## tetragonal Mg2Ag6In in I4/mmm
DFT (r2SCAN) results
shear modulus: 19 GPa
Young's modulus: 54 GPa

## hexagonal VGe2 (vanadium digermanide) in P6222, (10-10) surface
DFT (r2SCAN) results
surface energy: 1.33 J/m2

## Ge2Sb2Se5 in P-3m1
hybrid DFT (HSE06) results
computed least direct gap: 0.46 eV
computed band gap with spin-orbit coupling: 0.39 eV

## monoclinic Sr7Cu16MnO24 in C2
r2SCAN+U results
formation energy: -1.51 eV/atom

## indium(III) antimonide-I
DFT (r2SCAN) results
volume: 35.3 Å³/atom
experiment: volume 33.85 Å³/atom (diffraction)

## CdSiF6 in R-3
DFT (r2SCAN) results
volume: 12.3 Å³/atom

## rhombohedral CoTiO3 (cobalt metatitanate) in R3c
DFT (r2SCAN) results
computed least direct gap: 1.31 eV

## hexagonal NaFe6Ge6 in P6/mmm
DFT (r2SCAN) results
magnetic moment: 0.00 μB/atom

## hexagonal GdPt2Zn3 in P6/mmm
DFT (r2SCAN) results
shear modulus: 53 GPa
Young's modulus: 141 GPa

## tetragonal V2Sb in I4/mmm
r2SCAN, for its lowest face results
surface energy: 0.60 J/m²
work function: 4.26 eV

## monoclinic AuO in C2/m
DFT (r2SCAN) results
magnetic moment: 0.00 μB/atom

## monoclinic Sc2Ni2Ge in C2/c
DFT (r2SCAN) results
bulk modulus: 123 GPa